Computed values

A free-standing 2D crystal of InSScTe2 (+1% in-plane biaxial strain) was studied in GGA-PBEsol (remark: doubtful), where its electron affinity equals 4.72 eV.
Within GW (G0W0@PBE), monoclinic PtS4Zr (#10) is found to have a calculated band gap of 1.41 eV.
rhombohedral Ru11W (#155) was studied in GFN1-xTB (tight binding), where its shear modulus (Hill average) equals 143.8 GPa, its Young's modulus (Hill average) equals 354.1 GPa, its elastic constant C11 equals 412.1 GPa, its elastic constant C12 equals 127.3 GPa, its elastic constant C13 equals 111.1 GPa and its elastic constant C33 equals 455.7 GPa.
Within PBE+D3(BJ), rhombohedral Cd2IP (#160) ((0001) plane strained biaxially by -0.5%) is found to have a strain normal to the (0001) plane of 0.294 %.
Within LDA, orthorhombic NbO6ScSr2 (#38) is found to have a density of 5.272 g/cm³, a mean distance to the nearest neighbour of 2.083 Å, a lattice constant a of 8.001 Å, a lattice constant b of 5.664 Å, a lattice constant c of 5.687 Å and a mean distance from the Sc site to its 6 nearest neighbours of 2.037 Å.
triclinic GeLi4O4 (#2) ((001) plane strained biaxially by -1%) was studied in PET-OMat-S (machine-learned potential), where its volume equals 10.0 Å³/atom. Measurements on unstrained GeLi4O4 (Cmcm) find a volume of 9.60 Å³/atom (diffraction).
cubic Mn (#229) was studied in LDA (remark: not the ground state; doubtful), where its volume equals 10.1 Å³/atom. When Mn (I-43m) is measured, the volume is 12.21 Å³/atom (298 K, diffraction).
Within RPBE, orthorhombic BiGa3Ge2S8 (#21) is found to have a calculated band gap of 0.00 eV.
PdNi7 (Pmmm) was studied in GGA-PBE, where its lattice constant a equals 2.559 Å, its lattice constant b equals 3.515 Å, its lattice constant c equals 10.23 Å, its density equals 9.335 g/cm³, its mean distance to the nearest neighbour equals 2.472 Å and its shortest distance from Ni to its first shell of neighbours equals 2.455 Å.
Within SCAN, Ge2C3 (R3m) is found to have a calculated band gap of 0.00 eV.
Within CHGNet 0.3.0 (machine-learned potential), matlockite-type BaFI (uniaxial strain ∥ [100]: +1.6%) is found to have an energy relative to the unstrained cell of 0.619 meV/atom and a uniaxial stress, positive in tension of 0.398 GPa.
rhombohedral As8Te9 (#166) was studied in PBE+D3(BJ), where its volume equals 26.1 Å³/atom.
β-ClCu was studied in PET-MAD-S 1.6+D3(BJ) (machine-learned potential), where its volume equals 18.8 Å³/atom. When it is measured, the volume is 21.25 Å³/atom (diffraction).
orthorhombic I3PbTl (#63) was studied in r²SCAN, where its electron effective mass equals 0.37 m_e.
Within LDA, SbBiO4 (Cmcm) (remark: doubtful) is found to have a formation energy of -1.68 eV/atom.
Within vdW-DF-C09, tetragonal FeNbO4 (#119) (remark: not the ground state) is found to have a formation energy of -2.15 eV/atom.
Within PET-OMat-S (machine-learned potential), TaNbC2 (P-6m2) is found to have a lowest optical phonon at the zone centre (negative if imaginary) of 68.32 cm⁻¹.
tetragonal SbSmTe (#129) was studied in WC, where its density of states within about 0.2 eV of the Fermi level equals 2.691 states/eV per atom, its spin polarisation near the Fermi level equals 81.96 % and its largest spin moment on one atom equals 5.455 μB.
Within GGA-PBE, NaSb (Fd-3m) is found to have a density of states within about 0.2 eV of the Fermi level of 0.576 states/eV per atom.
Within GGA-PBE, trigonal As2CaGaLi (#156) ((0001) plane strained biaxially by -1.2%) (remark: without LO-TO splitting) is found to have a highest zone-center phonon of 383 cm-1.
Within LDA, AgCu5Sn2 (Pm) (+3% biaxial strain in the (100) plane) is found to have a density of states within about 0.4 eV of the Fermi level of 0.264 states/eV per atom.
orthorhombic BiLiSeTe (#31) (+3% [001] uniaxial strain, lateral dimensions fixed) was studied in GLLB-SC, where its electron effective mass equals 0.50 m_e.
Within GGA-PBE, tetragonal O3SnSr (#127) ((001) plane strained biaxially by -0.8%) is found to have a strain normal to the (001) plane of 0.573 %.
tetragonal BiNaO6Zr2 (#99) was studied in GGA-PBE, where its volume equals 14.7 Å³/atom.
A free-standing 2D crystal of BiSbTe3 (+3% in-plane biaxial strain) was studied in HSE06@PBE, where its calculated band gap equals 0.91 eV.
Ti4C3 (R-3m) was studied in GGA-PBE, where its volume equals 12.7 Å³/atom.
Mg2CuZnO4 (P4mm) was studied in MACE-MPA-0 (machine-learned potential), where its shear modulus (Hill average) equals 63.83 GPa, its Young's modulus (Hill average) equals 169.1 GPa, its elastic constant C11 equals 290.5 GPa, its elastic constant C12 equals 83.17 GPa, its elastic constant C13 equals 137.8 GPa and its elastic constant C33 equals 169.8 GPa.
kappa-Al2O3 was studied in GGA-PBE, where its volume equals 9.3 Å³/atom. As measured, it has a volume of 8.97 Å³/atom (diffraction).
Within PET-MAD-S 1.6 (machine-learned potential), tetragonal ordered Ge2.5Sn0.5N4 (#82) (remark: without LO-TO splitting) is found to have a highest zone-center phonon of 849 cm-1.
Within GGA-PBE, hexagonal Fe6GaLu3Ni2 (#194) is found to have a volume of 14.7 Å³/atom.
orthorhombic HfMg2O6Pb (#38) was studied in HSE06@PBE, where its calculated band gap equals 2.33 eV.
Within GFN1-xTB (tight binding), a sheet of WMoSe4 (+0.8% biaxial strain in its plane) is found to have a hole mass (harmonic mean over directions) of 0.951 m_e, an energy relative to the unstrained cell of 1.350 meV/atom and a mean in-plane stress, positive in tension of 0.835 N/m.